DFT results

| crystal | symmetry | system | functional | result | measured |
|---|---|---|---|---|---|
| Au3O2(CO3) | C2/m, #12 | - | r2SCAN+rVV10 | volume 14 Å³/atom | - |
| Ba3SrNb2O9 (barium strontium niobium oxide) | P-3m1, #164 | - | r2SCAN | volume 16 Å³/atom | Ba3SrNb2O9 (P63/mmc): volume 16.33 Å³/atom (diffraction) |
| Te4O11F2 | C2 | - | r2SCAN | bulk modulus 117 GPa | - |
| GdRhPd5Bi | P4/mmm | - | r2SCAN | shear modulus 50 GPa; Young's modulus 134 GPa | - |
| MnPdF6 (manganese palladium fluoride) | P-31c, #163 | - | r2SCAN+U | volume 13 Å³/atom | - |
| Li-Ba-Cd compound Li11Ba2Cd6 | R-3m, #166 | - | r2SCAN | energy of formation -0.2 eV/atom | - |
| CsRbSe (cesium rubidium selenide) | P4/nmm, #129 | - | r2SCAN+rVV10 | energy of formation -1.3 eV/atom | - |
| MnCuAs (manganese copper arsenide) | Pnma, #62 | - | r2SCAN+rVV10 | energy of formation -0.3 eV/atom | - |
| LiBe(CO3)F | Cc | - | HSE06 | calculated least direct gap 8.10 eV; density 1.92 g/cm³; energy above competing phases 13 meV/atom | - |
| Pb2ZnTeO6 | R3, #146 | - | r2SCANh | volume 13 Å³/atom | - |
| Ra-Ca-Bi compound RaCa2Bi2 | Pnma, #62 | - | r2SCAN+rVV10 | volume 37 Å³/atom | - |
| Tl2SnTeO6 | P-31c, #163 | - | HSE06 | calculated band gap 3.5 eV | - |
| Ag3F8 (silver fluoride) | P-1, #2 | - | r2SCAN | largest atomic moment 0.52 μB; magnetisation 0.00 T; lead of parallel spins over the best other order -3 meV per magnetic atom | - |
| SmZrSb | I4/mmm | - | r2SCAN | density 7.64 g/cm³; energy above competing phases 9 meV/atom; states at Fermi level 0.96 per eV per atom | - |
| GdAl3(BO3)4 | R32, #155 | - | r2SCAN | largest atomic moment 6.88 μB; magnetisation 0.45 T; lead of parallel spins over the best other order 0.0 meV per magnetic atom | - |
| RbCrCl3 (rubidium chromium chloride) | Pm-3m, #221 | - | PBE | largest atomic moment 3.49 μB; magnetisation 0.37 T; size of the spin polarisation at Fermi level 100 %; lead of parallel spins over the best other order 75 meV per magnetic atom | - |
| ZrTiO4 (zirconium titanium oxide) | I4_1/amd, #141 | without spin polarization | r2SCAN | volume 12 Å³/atom | - |
| Rb2Ag2GeS4 | Fddd, #70 | - | r2SCAN+rVV10 | volume 26 Å³/atom | Rb2Ag2GeS4 (C2/c): volume 26.06 Å³/atom (296 K, diffraction) |
| Cs-Th-Bi compound Cs2ThBi2 | Ibam, #72 | - | r2SCAN+rVV10 | net moment 0.0 μB/atom | - |
| BaSc2OF6 | Amm2, #38 | - | HSE06 | calculated least direct gap 6.87 eV | - |
| Zr-Co compound Zr2Co11 | R-3m, #166 | - | PBE | energy of formation 0.0 eV/atom | - |
| LuCuS2 (lutetium copper sulfide) | R-3m, #166 | - | r2SCAN with spin-orbit coupling | spin splitting at the valence edge in r2SCAN 0.000 meV; Rashba coefficient of the valence edge in r2SCAN 0.00 eV Å; spin splitting at the conduction edge in r2SCAN 0.000 meV; Rashba coefficient of the conduction edge in r2SCAN 0.00 eV Å; valley splitting of the valence edge in r2SCAN 0.000 meV | - |
| BaBiCuTe3 (barium bismuth copper telluride) | Cmcm, #63 | - | r2SCAN+rVV10 | density 6.95 g/cm³; energy above competing phases 20 meV/atom; cohesive energy 3.55 eV/atom | - |
| KVS2 (potassium vanadium sulfide) | Pna2_1, #33 | - | r2SCAN | largest atomic moment 1.72 μB; magnetisation 0.22 T; size of the spin polarisation at Fermi level 100 %; lead of parallel spins over the best other order 31 meV per magnetic atom | - |